Simulation summary

Q: What does SevenNet-l3i5 (machine-learned potential) give for ordered CuGa0.5In0.5O2 (P-3m1, No. 164)?
A: The V/N is 12.7 A^3/atom.

As measured, SrTiO3 (Pm-3m) has a volume of 11.91 Å³/atom (diffraction).
Task: estimate the LDA+U result for tausonite (SrTiO3).
Answer: V/N 11.6 A^3/atom

Measurements on CuZn (Pm-3m) find a volume of 12.77 Å³/atom (diffraction).
Task: estimate the PBEsol result for CuZn (R-3m, No. 166).
Answer: V/N 12.2 A^3/atom

Q: What does MACE-MPA-0 (machine-learned potential) give for Zr6CoAlSb (P-62m, No. 189) (remark: doubtful: it relaxed to a cell whose proportions differ from the given one's by over 8%)?
A: The V/N is 20.6 A^3/atom.

Task: estimate the PBE result for Ga4AlPN4 (Imm2, No. 44).
Answer: V/N 13.1 A^3/atom

Task: estimate the SevenNet-0 (machine-learned potential) result for Zr2HfPbSi2O12 (C2, No. 5).
Answer: V/N 21.3 A^3/atom

Task: estimate the rigid-ion Morse (force field) result for Ba3Ti2SnO9 (Cmmm, No. 65).
Answer: V/N 13.2 A^3/atom

Experiment gives CaZn2P2 (P-3m1) a volume of 19.31 Å³/atom (diffraction).
Task: estimate the PET-OMat-S (machine-learned potential) result for CaZn2P2 (C2/m, No. 12).
Answer: V/N 19.4 A^3/atom